Calculated properties

Calculations on TiReSi (P-62m, #189) with WC yield a density of states within about 0.4 eV of the Fermi energy of 0.277 states/eV per atom.
Calculations on a (100) slab of LiBeP (P4/nmm, #129) (5.4 Å film) with PBE+D3(BJ) yield an IP of 4.49 eV.
Calculations on a slab model of the (10-10) surface of InAs (about 8 Å thick, with P for the outermost As) with HSE06@PBE yield a calculated band-gap energy of 1.48 eV.
Calculations on MnBi (P63/mmc, #194) with GGA-PBE yield a density of states within about 0.2 eV of the Fermi energy of 0.477 states/eV per atom, a near-EF spin polarization of 1.16 % and a largest local magnetic moment (spin contribution) of 3.537 μB. As measured, it has an ordered moment of 3.9 μB (for Mn, at 5 K, by neutron diffraction, on a single crystal).
With PW91, we obtain for Y2TaSbO8 (P2, #3) an average volume per atom of 12.7 A^3/atom.
Calculations on a free-standing 2D crystal of PbSnBr4 (C2/m, #12) (2 layers) with GLLB-SC yield a calculated minimum vertical band gap of 4.108 eV.
With GGA-PBEsol, we obtain for the (001) surface of LaNbO4 (I41/a) (8.6 Å film) a mean distance to the closest neighbouring atom of 1.951 angstrom, a distance between the top and bottom atomic planes of the slab of 7.478 angstrom and a minimum distance between any two atoms of 1.823 angstrom.
With DFT-LDA, we obtain for zinc blende CdTe (F-43m, #216) a shear modulus (VRH average) of 15.34 GPa, a VRH Young's modulus of 41.43 GPa, an elastic constant C11 of 58.57 GPa, an elastic constant C12 of 40.08 GPa, an elastic constant C44 of 21.53 GPa and a Poisson's ratio νH in the Hill approximation of 0.351. In the lab, it shows a shear modulus of 14.2 GPa, a Young's modulus of 38.4 GPa, a C11 of 53.51 GPa (zincblende, 298 K), a C12 of 38.3 GPa (cubic, single crystal, 77 K, ultrasonic or resonance frequency), a C44 of 19.94 GPa (zincblende, 298 K) and a Poisson's ratio of 0.4.
With GGA-PBEsol, we obtain for K4CdAs2 (R-3m, #166) a B0 of 16 GPa.
With GGA-PBEsol, we obtain for a (110) slab of B3 AlSb (13.1 Å film) a γ_surf of 0.63 J m⁻².
With vdW-DF2, we obtain for the (110) surface of B2 NiMn (Pm-3m) (10.1 Å film) a total magnetic moment per atom of 2.16 μB per atom.
Calculations on a neutral missing Hf atom (v_Hf) (site 2 of 2) in Hf3Zr2N5 (C2/m, #12) (30-atom cell, from the pure elements) with GGA-PBEsol (remark: doubtful) yield a formation energy of 2.95 eV.
Calculations on MgCdCaO3 (C2/m, #12) with r2SCAN meta-GGA yield an electron effective mass of 0.35 m_e.
Calculations on a (010) slab of Sn2Si3CGe4 (Cm, #8) (5.8 Å film) with PW91 (remark: doubtful: it includes the strain energy of another functional's geometry) yield a γ_surf of 0.72 J m⁻².
Calculations on a (11-20) slab of Sn3C2Ge (P3m1, #156) (3.7 Å film) with GGA-PBEsol yield a CBM depth below vacuum of 4.22 eV.
Calculations on a (100) slab of TiWNi4 (C2/m, #12) (15.4 Å film) with GGA-PBEsol yield an E_vac − EF of 4.98 eV.